When Hf substituting for Lu in KLi2LuSb2 [P-3m1] (1 in 4) is calculated with DFT (r2SCAN), the calculated widest gap near the Fermi level is 0.415 eV and the calculated gap between filled and empty levels is 0.000 eV.
We ran r2SCAN+D4 on V(Sr) (q = 0) in Cs2SrMgBi2 [P-4m2] (supercell size: 24 atoms) and found that its calculated widest gap near the Fermi level is 0.209 eV and its calculated gap between filled and empty levels is 0.000 eV.
When Rb2ThCl2I4 [C2/m] is calculated with r2SCAN+rVV10, the calculated widest gap near the Fermi level is 3.751 eV and the calculated gap between filled and empty levels is 3.751 eV.
We ran M06-HF on Te(Se) (q = 0) in ordered KSbSe0.5Te1.5 [P1] (supercell size: 32 atoms) and found that its calculated widest gap near the Fermi level is 5.978 eV and its calculated gap between filled and empty levels is 5.978 eV.
When V(In) (q = 0) (site 4 of 4) in ordered InSe0.75S0.25 [R3m] (supercell size: 32 atoms) is calculated with r2SCAN+D3(BJ) (remark: doubtful: the moment doesn't fit the electron count, so bands are partly filled on this k-mesh), the calculated widest gap near the Fermi level is 0.979 eV and the calculated gap between filled and empty levels is 0.000 eV.
When Cd(W) in monoclinic magnesium wolframate (1-in-4 replacement) is calculated with hybrid DFT (HSE06), the calculated widest gap near the Fermi level is 1.923 eV, the calculated gap between filled and empty levels is 1.001 eV, the net spin moment of the cell is 4 μB and the largest spin moment on one atom is 0.922 μB. In experiments on undoped MgWO4 (wolframite, P2/c), the band gap is 4.06 eV (direct, optical absorption).
When Si(P) in TiP2O6F2 [P-3] (1-in-6 replacement) is calculated with v2-sregTM (remark: doubtful: the moment doesn't fit the electron count, so bands are partly filled on this k-mesh), the calculated widest gap near the Fermi level is 2.761 eV and the calculated gap between filled and empty levels is 0.000 eV.
We ran DFT-PBEsol on 3C-SiC [F-43m] and found that its calculated widest gap near the Fermi level is 1.244 eV and its calculated gap between filled and empty levels is 1.244 eV. When SiC (F-43m) is measured, the band gap is 2.3 eV (3C, indirect).
We ran hybrid DFT (HSE06) on Ga(Zr) in zircon-type ZrSiO4 (1-in-6 replacement) and found that its calculated widest gap near the Fermi level is 5.289 eV, its calculated gap between filled and empty levels is 0.000 eV, its net spin moment of the cell is 0.999 μB and its largest spin moment on one atom is 0.103 μB. As measured, undoped ZrSiO4 (body-centred tetragonal, I41/amd) has a band gap of 6.5 eV (approximate).
We ran hybrid DFT (HSE06) on SrV2P4O14 [P-1] (remark: doubtful) and found that its calculated widest gap near the Fermi level is 3.222 eV.
When fergusonite LuNbO4 [C2/c] is calculated with rev-vdW-DF2, the calculated widest gap near the Fermi level is 3.704 eV and the calculated gap between filled and empty levels is 3.704 eV.
When Au(Mg) in SrMg2H6 [P4/mmm] (1-in-8 replacement) is calculated with hybrid DFT (HSE06) (remark: doubtful), the calculated widest gap near the Fermi level is 0.538 eV.
When N(C) in RbC2O2 [P-1] (1-in-12 replacement) is calculated with hybrid DFT (HSE06), the calculated widest gap near the Fermi level is 2.187 eV, the calculated gap between filled and empty levels is 2.187 eV, the net spin moment of the cell is 1 μB and the largest spin moment on one atom is 0.256 μB.
We ran hybrid DFT (HSE06) on B(S) (q = 0) (site 2 of 4) in CaB2S4 [Cc] (supercell size: 42 atoms) and found that its calculated widest gap near the Fermi level is 1.715 eV, its calculated gap between filled and empty levels is 1.715 eV and its net spin moment of the cell is 1 μB.
We ran DD-PBE0 on In3Ga5N8 [Pm] and found that its calculated widest gap near the Fermi level is 1.593 eV and its calculated gap between filled and empty levels is 1.593 eV.
When S(F) (4-fold site) in Tl5F3Br2 [C2/m] (1-in-9 replacement) is calculated with DFT (LDA), the calculated widest gap near the Fermi level is 1.060 eV and the calculated gap between filled and empty levels is 0.000 eV.
When S(P) in Cd3PCl3 [Pm] (1-in-4 replacement) is calculated with DFT (r2SCAN), the calculated widest gap near the Fermi level is 1.564 eV and the calculated gap between filled and empty levels is 0.000 eV. Experimentally, undoped Cd3PCl3 (phase not stated) has an optical gap of 2.7 eV (UV-visible absorption).
When V(Cd) (q = 0) (next to 4 Se) in ordered Mg0.5Cd0.5Se0.75Te0.25 [R3m] (supercell size: 32 atoms) is calculated with r2SCAN+D3(BJ)-ATM, the calculated widest gap near the Fermi level is 1.741 eV and the calculated gap between filled and empty levels is 0.000 eV.
We ran r2SCAN+D3(BJ) on Cd3Zn4Te7 [R3m] and found that its calculated widest gap near the Fermi level is 1.265 eV and its calculated gap between filled and empty levels is 1.265 eV.
When Al(As) (q = 0) (site 1 of 6) in In2Al5As6Sb [Cm] (supercell size: 42 atoms) is calculated with B1WC (remark: doubtful: the moment doesn't fit the electron count, so bands are partly filled on this k-mesh), the calculated widest gap near the Fermi level is 0.332 eV, the calculated gap between filled and empty levels is 0.000 eV, the net spin moment of the cell is 1.001 μB and the largest spin moment on one atom is 0.125 μB.
When ordered ZnS0.25Se0.75 [P-4m2] is calculated with r2SCAN+D3(BJ)-ATM, the calculated widest gap near the Fermi level is 2.056 eV and the calculated gap between filled and empty levels is 2.056 eV.
We ran hybrid DFT (HSE06) on Bi(Ge) (site 4 of 8) in ordered GeS0.125Se0.75Te0.125 [P1] (1-in-24 replacement) and found that its calculated widest gap near the Fermi level is 0.615 eV and its calculated gap between filled and empty levels is 0.000 eV.
When Mg substituting for Mn in Cs2MnF5 [P4/mmm] (1 in 4) is calculated with r2SCAN50 (remark: not the ground state), the calculated widest gap near the Fermi level is 7.910 eV, the calculated gap between filled and empty levels is 7.910 eV, the net spin moment of the cell is 11 μB and the largest spin moment on one atom is 3.516 μB.
When Rb2SiS3 [C2/m] is calculated with DFT (r2SCAN), the calculated widest gap near the Fermi level is 3.256 eV and the calculated gap between filled and empty levels is 3.256 eV.
When FrRb2Ag3As2 [R-3m] is calculated with hybrid DFT (HSE06), the calculated widest gap near the Fermi level is 1.856 eV and the calculated gap between filled and empty levels is 1.856 eV.
When Ge(Al) in RuAl2 [I4/mmm] (1-in-32 replacement) is calculated with hybrid DFT (HSE06) (remark: doubtful), the calculated widest gap near the Fermi level is 0.356 eV and the calculated gap between filled and empty levels is 0.000 eV. Measurements on undoped RuAl2 (Fddd) find a band gap of 0.3 eV (polycrystal, 95% dense, Arrhenius fit of resistivity above 500 K).
When a neutral In vacancy (site 1 of 2) in InAlN2 [Pmn21] (32-atom cell) is calculated with r2SCAN+D4, the calculated widest gap near the Fermi level is 0.248 eV and the calculated gap between filled and empty levels is 0.248 eV. In experiments on Al0.5In0.5N (alloy, wurtzite, P63mc), the optical gap is 2.56 eV (film, sputtered on sapphire, degenerate n-type 10^20-10^21 cm-3, Burstein-Moss shifted).
When Cr(In) in chalcopyrite copper indium ditelluride (1-in-8 replacement) is calculated with r2SCAN0, the calculated widest gap near the Fermi level is 0.519 eV, the net spin moment of the cell is 2.999 μB and the largest spin moment on one atom is 3.851 μB. In the lab, undoped CuInTe2 (chalcopyrite, I-42d) shows a band gap of 0.98 eV.
When Y(Sc) (q = 0) (site 3 of 5) in YSc5InN7 [Cm] (supercell size: 28 atoms) is calculated with hybrid DFT (HSE06), the calculated widest gap near the Fermi level is 1.616 eV and the calculated gap between filled and empty levels is 1.616 eV.
When In(Cd) (site 1 of 2) in ordered Cd0.5Zn0.5S0.75Se0.25 [R3m] (1-in-8 replacement) is calculated with TM, the calculated widest gap near the Fermi level is 1.002 eV and the calculated gap between filled and empty levels is 0.000 eV.
We ran r2SCANh on Ir substituting for Ta in wolframite-type ScTaO4 [P2/c] (12.5% Ir) and found that its calculated widest gap near the Fermi level is 2.129 eV, its calculated gap between filled and empty levels is 1.395 eV, its net spin moment of the cell is 2 μB and its largest spin moment on one atom is 0.966 μB.
We ran DFT-PBEsol on V(O) (q = 0) (next to 1 Ti) in tetragonal perovskite barium metatitanate (supercell size: 30 atoms) (remark: doubtful: the moment doesn't fit the electron count, so bands are partly filled on this k-mesh) and found that its calculated widest gap near the Fermi level is 1.994 eV and its calculated gap between filled and empty levels is 0.000 eV. When undoped BaTiO3 (tetragonal, P4mm) is measured, the band gap is 3.3 eV.